First-principles data

Crystal  Symmetry  Case  experimental value  Method  Remark  Result
Zr2CSi  Pmc2_1, No. 26  (010) surface, d_slab = 5.0 Å  -  r²SCAN  -  work function Φ 4.07 eV
CsI3  Pnma  -  band gap = 1.79 eV (single crystal)  HSE06@PBE  -  calculated smallest direct gap 2.795 eV
LuOs3B2  P6/mmm, No. 191  aluminum on the boron site, 1 of 12 replaced  -  PBEsol  -  N(E) within ~0.4 eV of EF 0.617 states/eV per atom
ordered InP0.6As0.4  R3m, No. 160  (11-20) surface, d_slab = 4.2 Å  -  PBEsol  -  surface energy σ 0.51 J m-2
Zr2O2STe  P21  -  -  LDA  -  heat of formation -2.50 eV per atom
Sc2SeTe2  R-3m, No. 166  isolated sheet, 1-layer slab  -  PBE+D3(BJ)  -  cleavage energy 0.49 J m-2
TiNbCN  P4/mmm  (110) surface, 8.7 Å film  -  PBE  doubtful: it includes the strain energy of another functional's geometry  surface energy σ 1.39 J m-2
InGaAl2O6  R3, No. 146  -  -  SevenNet-0 (machine-learned potential)  -  heat of formation -2.33 eV per atom